First-principles data

formula, space group, system, measured, functional, remark, result
Fe1 H8 Mg2 Sr1(10-10) surface, P-3m1, 3.9 Å film, -, PBE, doubtful, conduction band minimum below the vacuum level 2.07 eV
Sc2TaNbO8, Cmmm, "(010) surface, 3.5 Å film", -, PBE, -, surface formation energy 0.86 J/m²
In5N2As3, R3m, "(11-20) surface, 5.9 Å film", -, PBEsol, -, ionization potential (IP) 4.88 eV
α-cristobalite SiO2(001) surface, P41212, 8.8 Å film, SiO2 (amorphous): ionisation energy = 9.4 eV, HSE06@PBE, -, ionization potential (IP) 9.48 eV
MnP-type NiSi(100) surface, -, 7.8 Å film, NiSi (Pnma): work function = 4.82 eV, revPBE, -, electron work function 4.62 eV
C1 S1 Si1 Zn1, R3m, "two-dimensional structure, 2 layers", -, PBE+D3(BJ), -, energy of cleavage 0.51 J/m²
Sb, -, "(0001)-cut slab, about 15 Å thick, with As for the outermost Sb", -, LDA, -, electron work function 4.98 eV
SnGe, Pm, "P substituting for Ge (next to 2 Ge and 2 Sn), 25% P", -, PBEsol, -, a 5.828 Å; lattice parameter b 4.478 Å; c-axis length 8.544 Å; average nearest-neighbor distance at the 4-coordinate dopant site 2.516 Å; relative change in volume per atom -2.177 %
ordered Ga0.75Al0.25As, Pmm2, "indium dopant on a gallium site (site 2 of 2), 1 in 12", "Ga0.75Al0.25As (alloy, F-43m): band gap = 1.81 eV (film, 300 K, direct, reflectivity)", PBE, -, calculated widest band gap in the vicinity of the Fermi level 0.657 eV; calculated ε(lowest unoccupied) − ε(highest occupied) 0.657 eV
A15 Ti3Pt, -, -, -, PBE, -, DOS near EF (about ±0.4 eV) 1.133 states/eV per atom
defect chalcopyrite HgGa2S4, -, "aluminum dopant on a mercury site, 1 in 5", -, PBE, -, a 5.621 Å; c-axis length 10.47 Å; average nearest-neighbor distance at the 4-coordinate dopant site 2.313 Å; relative change in volume per atom -0.303 %
α-MgH2, P42/mnm, "(100) surface, 11.3 Å film", -, r2SCAN+D3(BJ), -, conduction band minimum below the vacuum level 2.52 eV
Y2S3, Pbcn, -, "Y2S3 (monoclinic, P21/m): band gap = 2.58 eV", LDA, -, calculated bandgap energy 1.82 eV
O4 Ti1 V1(100) surface, Pmn21, 5.8 Å film, -, PBE, -, surface formation energy 0.88 J/m²
ordered Ta0.5Nb0.5SeTe, P-6m2, -, -, r2SCAN+rVV10, doubtful, DOS near EF (about ±0.4 eV) 0.724 states/eV per atom
ordered AlTa0.5Nb0.5O4, P2, -, -, PBEsol, doubtful, hole effective mass mh* harmonically averaged over directions 1.765 m_0
Ag1 Cu1 In4, I422, "neutral missing indium atom, 24-atom cell, from the pure elements", -, PBEsol, -, ΔEf 0.78 eV
2H-WS2, P63/mmc, -, formation enthalpy = -259.41 kJ/mol (298 K), PET-OMat-S (machine-learned potential), doubtful: it includes the strain energy of another functional's geometry, ΔEf -0.81 eV per atom
Ge1 N1 V3, Cmcm, "boron dopant on a nitrogen site, 1 in 6", -, PBEsol, -, DOS near EF (about ±0.4 eV) 0.751 states/eV per atom
face-centered cubic Ti, -, -, -, revPBE, -, DOS near EF (about ±0.2 eV) 1.634 states/eV per atom; Fermi-surface average of vF 3.546 10⁵ m/s
diamond-cubic Ge(001) surface, -, "14.4 Å film, hydrogen-capped", -, HSE06, -, calculated bandgap energy 1.38 eV
Se4 Ta1 W1, P-6m2, "neutral missing selenium atom (next to 3 Ta), 24-atom cell, from the pure elements", -, PBE+D3(BJ), -, ΔEf 2.93 eV
zinc-blende GaP, F-43m, "(110) surface, 7.8 Å film", "electron affinity = 3.74 eV ((110) face, photoemission ionisation energy less the band gap)", PBE, -, conduction band minimum below the vacuum level 4.08 eV
Ga1 N3 Sc1 Y1, P3m1, "lead dopant on a gallium site, 1 in 4", -, LDA, -, a 3.227 Å; c-axis length 7.789 Å; average nearest-neighbor distance at the 6-coordinate dopant site 2.279 Å; relative change in volume per atom 3.392 %